DFT results

Compound & Symmetry & System & Theory & Remark & Result & measured \\
\hline
antiperovskite CdCNi3 & No. 221 & - & DFT (PBEsol) & - & V/N 11.0 Å³/atom & - \\
Cu (copper) & - & at p = 16 GPa & DFT (r2SCAN) & - & bulk resistivity at room temperature 1.4 uOhm cm & Cu (fcc, Fm-3m) at ambient pressure: resistivity 1.724 μΩ cm \\
SrGa4 & Fmmm & - & DFT (PBEsol) & - & length of lattice vector a 6.214 Å; lattice parameter b 6.231 Å; lattice parameter c 10.62 Å; mass density 5.922 g/cm^3; mean distance to the closest neighbouring atom 2.711 Å; average distance between Sr and its 16 nearest neighbours 3.399 Å & - \\
CsCl-type CoGa & - & keeping the CoAl lattice & DFT (PBEsol) & - & v_t (polycrystal) 2.915 km s⁻¹; Debye characteristic temperature from elastic data 434.7 K & - \\
Ca1 Pb1 Se2 & No. 123 & - & DFT (PBEsol) & - & V/N 27.1 Å³/atom & - \\
TiP-type zirconium monoarsenide & - & at p = 4 GPa & DFT (PBEsol) & - & V/N 19.3 Å³/atom & ZrAs (P63/mmc) at ambient pressure: volume 20.16 Å³/atom (diffraction) \\
C1 Si1 W2 & No. 187 & - & DFT (PBE) & - & density of electronic states g(E) within roughly 0.2 eV on either side of the Fermi level 0.327 states/eV per atom; avg. Fermi velocity v_F 4.786 10⁵ m/s & - \\
D022 tantalum trialuminide & - & -3.6% biaxial strain parallel to (110) & PET-OMAD-S (machine-learned potential) & - & strain energy 41.72 meV atom⁻¹; mean in-plane stress σ_∥ (positive = tensile) -12.88 GPa & - \\
F3 Mg3 N1 & No. 221 & -1.2% biaxial strain parallel to (111) & DFT (PBE) & without LO-TO splitting & highest-frequency Γ mode without LO–TO splitting 581 cm⁻¹ & - \\
antifluorite potassium sulfide & - & - & DFT (PBEsol) & - & mass density 1.850 g/cm^3; mean distance to the closest neighbouring atom 3.180 Å; length of lattice vector a 7.343 Å; average S-site bond length (8 nearest neighbors) 3.180 Å & density 1.74 g/cm³ (cubic, 298 K), a = 7.39 Å (fluorite, X-ray diffraction) \\
In1 N2 Zr1 & No. 123 & 1/1 SL & WC & - & density of electronic states g(E) within roughly 0.4 eV on either side of the Fermi level 0.286 states/eV per atom & - \\
Si3 Sn1 & No. 156 & - & PBEsol0 & - & calculated lowest direct band-gap energy E_dir 1.246 eV & - \\